First-principles data

1. SnPtPd2 (P4/mmm), -3% equibiaxial strain in (001): r2SCAN average volume per atom 15.7 Å^3/atom
2. InLi2BS4 (I-4): PBEsol theoretical minimum direct band gap 2.984 eV
3. TaSiTe (P4/nmm): rVV10 average volume per atom 21.7 Å^3/atom
4. Al2InSc4N7 (R3m): PET-MAD-S 1.6 (machine-learned potential) (remark: without LO-TO splitting) highest-frequency Γ mode without LO–TO splitting 730 1/cm
5. Nb2O3 (C2/c): LDA average volume per atom 11.2 Å^3/atom
6. B31 NiSi: PBEsol density of electronic states g(E) within roughly 0.2 eV on either side of the Fermi level 0.257 states/eV per atom
7. In2Pt6N (Fm-3m): HISS density of electronic states g(E) within roughly 0.2 eV on either side of the Fermi level 0.305 states/eV per atom
8. CsAgSe (P4/nmm): PBEsol C13 16.12 GPa, C33 28.41 GPa, C44 9.12 GPa, Poisson's ratio from the Hill-averaged bulk and shear moduli 0.281, polycrystalline longitudinal sound velocity 2.475 km s⁻¹, polycrystalline transverse sound velocity 1.365 km s⁻¹
9. Zn2NH (R-3m): vdW-DF3-opt1 (remark: without LO-TO splitting) highest-frequency Γ mode without LO–TO splitting 733 1/cm
10. Cu2O (Pn-3m), +3% biaxial strain in the (110) plane: PBEsol lowest zone-center optical phonon frequency (negative if imaginary) 61.30 1/cm
11. PtGeSTe (C2/m): PBEsol mass per unit volume 8.640 g/cm^3, nearest-neighbor distance averaged over all atoms 2.470 angstrom, length of lattice vector a 7.419 angstrom, b lattice parameter 3.719 angstrom, unit cell dimension c 12.19 angstrom, conventional unit-cell parameter β 102.4 degrees
12. InRh2Y2 (Immm): PET-OMat-S (machine-learned potential) bulk modulus K 98 GPa
13. ordered Ge1.5Si1.5C (Pmm2), at 1.5 GPa: r2SCAN length of lattice vector a 3.508 angstrom, b lattice parameter 3.547 angstrom, unit cell dimension c 10.06 angstrom, mass per unit volume 4.326 g/cm^3, nearest-neighbor distance averaged over all atoms 2.127 angstrom, shortest Si nearest-neighbour distance 2.012 angstrom
14. PtP2O2 (R-3m), at 3 GPa: r2SCAN+rVV10 mass per unit volume 6.545 g/cm^3, nearest-neighbor distance averaged over all atoms 2.060 angstrom
15. Al3Hf6CN2 (C2/m): PET-OMat-S (machine-learned potential) bulk modulus K 138 GPa
16. GaInPSb (Cc): PBEsol+D3(BJ) theoretical Eg 0.23 eV
17. Ca2K2PAs (P4mm): MACE-MPA-0+D3(BJ) (machine-learned potential) ΔEf -0.86 eV/atom
18. L12 Pt3V, uniaxial strain ∥ [111]: +2%, transverse dimensions constant: PBEsol (remark: doubtful) mean Fermi speed 2.441 10⁵ m/s
19. Ru6Al2NbTi3 (C2/m): PBEsol theoretical Eg 0.00 eV
20. PdPtFe2 (P4/mmm): SevenNet-0 (machine-learned potential) (remark: without LO-TO splitting) highest-frequency Γ mode without LO–TO splitting 166 1/cm
21. Nb2BSb (P63/mmc), on the lattice of Nb2BAs: r2SCAN nearest-neighbor distance averaged over all atoms 2.367 angstrom, mean bond length between the Sb site and its 6 nearest neighbours 2.718 angstrom
22. RuLaBa2O6 (R-3), +1.5% equibiaxial strain in (0001): r2SCAN+SOC (remark: not the ground state) maximum spin magnetic moment on a single atom 2.084 μB, maximum on-site orbital magnetic moment (absolute value) 0.024 μB; vs observed: unstrained RuLaBa2O6 (P-1): ordered moment = 1.96 μB (powder, for Ru, neutron diffraction)
23. Ca3SiO5 (P-43m): evGW0@r2SCAN theoretical minimum direct band gap 5.635 eV
24. Sr2AuN (R-3m): r2SCAN average volume per atom 24.3 Å^3/atom; vs observed: Sr2AuN (Cmcm): volume = 23.61 Å³/atom (diffraction)
25. Ir2NiMn3Hf6 (Immm): PBEsol total magnetic moment per atom 0.03 μB per atom
26. Ni4PtCo (P2/m): rVV10 total magnetic moment per atom 0.78 μB per atom
27. Zr2Te (P-3m1): vdW-DF-cx ΔEf -0.46 eV/atom
28. NiAgCu3 (R3m): LDA total magnetic moment per atom 0.02 μB per atom
29. SnGe4Se4Te (R3m): HSE06 theoretical Eg 0.41 eV
30. MgYAu2Cd2 (P-3m1): AM05 density of electronic states g(E) within roughly 0.2 eV on either side of the Fermi level 0.489 states/eV per atom
31. SnAlAgS4 (I-4): r2SCAN average volume per atom 24.2 Å^3/atom
32. Si (P21/m), at 2 GPa: GFN1-xTB (tight binding) average volume per atom 22.1 Å^3/atom; vs observed: Si (Fd-3m) at ambient pressure: volume = 20.02 Å³/atom (298 K, diffraction)